Simulation summary

Crystal  Space group  System  Functional  Volume [Å³/atom]  observed
wurtzite indium arsenide  P63mc  +2% biaxial strain in the (0001) plane  GFN1-xTB (tight binding)  29  unstrained InAs (F-43m): volume 27.79 Å³/atom (diffraction)
ZrSiC2  P3m1  at 3 GPa  PET-OMat-S+D3(BJ) (machine-learned potential)  13  -